First-principles data

Formula	Symmetry	System	Theory	Remark	Result	measured
rhombohedral CdGaPSe	R3m	-	mBJ	-	theoretical band gap 1.7 eV	-
CsLiS	P4/nmm	-	HSE06	-	density ρ 3.618 g/cc; mean nearest-neighbor separation 2.853 Å; lattice parameter a 4.463 Å; unit cell dimension c 7.922 Å; Cs-site bond length averaged over the 9 nearest neighbours 3.499 Å	-
MgAl2O4	Cmcm	+2.25% uniaxial strain along [100]	HSE06	-	theoretical lowest direct band-gap energy E_dir 6.990 eV	-
tetragonal CuGa2AsS2	I-4m2	-1% uniaxial strain along [100]	r²SCAN	-	lowest zone-center optical phonon frequency (negative if imaginary) 73.02 cm^-1	-
Mo2ZrS3Te3	P3m1	on the lattice of Hf2ZrS3Te3	AM05+SOC	-	magnetization M 0.0 μ_B/atom	-
tetragonal ordered Zn0.8Hg0.2O	I4/m	-	GGA-PBEsol	-	lowest zone-center optical phonon frequency (negative if imaginary) -64.69 cm^-1	-
CuBC4N4	P-43m	+1.2% biaxial strain in the (111) plane	r²SCAN	-	elastic strain energy 0.778 meV per atom; mean biaxial stress (tension positive) 0.713 GPa	-
CaMg2CdO4	Cmmm	+1.5% biaxial strain in the (001) plane	r²SCAN+D3(BJ)-ATM	without LO-TO splitting	top zone-centre optical mode 578 cm^-1	-
Ba2Cu3S5	Cmmm	+3% biaxial strain in the (001) plane, other dimensions held	PET-MAD-S 1.6 (machine-learned potential)	-	lowest zone-center optical phonon frequency (negative if imaginary) 37.38 cm^-1	-
rhombohedral ordered PbS0.2Se0.8	R3m	-	HISS	-	volume per atom 37 Å3/atom	-
MgLaNO	P4/mmm	-	LDA	without LO-TO splitting	top zone-centre optical mode 501 cm^-1	-
tetragonal CoSi2	I4/mcm	-	LDA	without LO-TO splitting	top zone-centre optical mode 440 cm^-1	-
monoclinic Cs2NaInI4	P2/m	+3% biaxial strain in the (001) plane, other dimensions held	HSE06	-	theoretical lowest direct band-gap energy E_dir 3.700 eV	-
L12 Ni3Ge	Pm-3m	+0.8% uniaxial strain along [111]	GGA-PBEsol	without LO-TO splitting	top zone-centre optical mode 299 cm^-1	-
L21 Ni2CuSb	-	-	MACE-MPA-0 (machine-learned potential)	-	lowest zone-center optical phonon frequency (negative if imaginary) 125.6 cm^-1	-
dolomite CaMgC2O6	R-3	-	r²SCAN	-	lowest zone-center optical phonon frequency (negative if imaginary) 152.2 cm^-1	-
L12 PtFe3	Pm-3m	-	GGA-PBEsol	-	volume per atom 12 Å3/atom	volume = 12.97 Å³/atom (diffraction)
trigonal TiSeTe	P-3m1	on the lattice of HfSeTe	r²SCAN+D3(BJ)	without LO-TO splitting	top zone-centre optical mode 257 cm^-1	-
orthorhombic Ti2Mo2C3N	Cmmm	-	HSE06	-	electronic DOS in a window of about ±0.2 eV centered on the Fermi energy 0.220 states/eV per atom	-
orthorhombic Ca4Ag3AuAs4	Imm2	on the lattice of Ca4Ag3AuP4	LDA	-	electronic DOS in a window of about ±0.4 eV centered on the Fermi energy 0.208 states/eV per atom	-
hexagonal Hf2V3NbN6	P-6m2	on the lattice of Hf2Ta3NbN6	r²SCAN	-	phonon resistivity ρ_ph perpendicular to c at T = 300 K 58.68 micro-ohm cm; e-ph resistivity at 300 K (I ∥ c) 344.9 micro-ohm cm; EPC constant λ 0.496; electron mean free path at 300 K 3.034 nm	-
monoclinic B5P2AsBi2	C2	at 10 GPa	PET-OMat-S (machine-learned potential)	-	volume per atom 14 Å3/atom	-
rhombohedral ordered CdSe0.5Te0.5	R-3m	-	HSE06	-	theoretical band gap 0.0 eV	-
hexagonal MoNb5N6	P-6m2	-	MACE-MPA-0 (machine-learned potential)	-	polycrystalline shear modulus in the Voigt-Reuss-Hill approximation 147.1 GPa; E_VRH 383.9 GPa; C11 528.7 GPa; C12 192.1 GPa; C13 239.7 GPa; C33 557.1 GPa	-